Computed values

Al₂Cr₃NbC₂ (space group P3m1) was studied in GGA-PBEsol, where its lowest Γ-point phonon frequency excluding acoustic modes (imaginary reported as negative) equals 96.14 1/cm. BiSnAu₈Ba₄As₆ (space group I-42m) was studied in GGA-PBEsol, where its near-Fermi-level density of states (DOS, window half-width ≈ 0.4 eV) equals 0.331 states/eV per atom. Within GGA-PBEsol, Cs2K3AuO2Te (space group P-4m2) is found to have a ΔH_f of -1.0 eV per atom. PbNa₂F₂I₄ (space group I4/mmm) was studied in DFT-LDA (remark: doubtful: the gap is so narrow that the bands may be crossed or inverted), where its computed minimum direct band gap equals 0.131 eV. Within r²SCAN, Pb₂FeC₆P₆ (space group P-3) is found to have a computed minimum direct band gap of 1.321 eV. NbSc₂As₃ (space group I4/mmm) was studied in GGA-PBEsol, where its near-Fermi-level density of states (DOS, window half-width ≈ 0.2 eV) equals 0.553 states/eV per atom. Within r²SCAN, ordered Hf₂Zr₀.₅Ti₀.₅N₂O₃ (space group Cm) (at 2 GPa) is found to have a median ħω of optical transitions of 7.284 eV. Within GGA-PBEsol, Ni₉PtFeMn (space group P4mm) is found to have a ΔH_f of -0.1 eV per atom. Cd₇MnSeTe₇ (space group Pmm2) was studied in SevenNet-0 (machine-learned potential) (remark: without LO-TO splitting), where its highest-frequency Γ mode without LO–TO splitting equals 179 1/cm. Within GGA-PBEsol, NiTiSi₂ (space group Cmcm) is found to have a Θ_D (elastic) of 545.2 K. Within SevenNet-0 (machine-learned potential), Ti3Co2NiSi3 (space group Cm) (-0.75% biaxial strain in the (001) plane) is found to have an energy relative to the unstrained structure of 0.829 meV/atom and a mean in-plane stress (negative in compression) of -1.206 GPa. K₂SiAsP (space group Ima2) (-0.8% uniaxial strain along [001]) was studied in GGA-PBEsol, where its computed minimum direct band gap equals 1.475 eV. Within GGA-PBEsol, Al₃Cu₂Ce (space group P6/mmm) is found to have an average volume per atom of 17 A^3/atom. Within DFT-LDA, BAlN₂ (space group Pca2₁) is found to have an orientationally averaged effective hole mass (harmonic average) of 0.668 mₑ. GaIr (space group P2₁/c) was studied in r²SCAN, where its ΔH_f equals -0.4 eV per atom. When GaIr (Pm-3m) is measured, the formation enthalpy is -86.6 kJ/mol (298 K, direct synthesis calorimetry). GaNaSSe (space group P3m1) was studied in HSE06+D3(BJ), where its computed energy gap equals 0.0 eV.